How well do first-principles methods describe C6H6BIO2 (P-1)?

### Volume
| source | value | notes |
|---|---|---|
| HSE06+D3 | 12.07 Å³/atom | calculated |
| r2SCAN+D3(BJ) | 11.72 Å³/atom | calculated |
| rVV10 | 11.67 Å³/atom | calculated |
| PET-OMat-S+D3(BJ) (machine-learned potential) | 11.67 Å³/atom | calculated |
| r2SCAN+rVV10 | 11.57 Å³/atom | calculated |
| expt. | 12.37 Å³/atom | 193 K, diffraction |